ZrGeO4 (zirconium germanate) [I41/a] / DFT-r2SCAN / volume per atom 10.5 A^3/atom; vs experiment: volume = 10.41 Å³/atom (diffraction)
CaSn3O4 [P-62c] / PBEsol+D3(BJ) / m_h* (harmonic average over directions) 1.822 m_e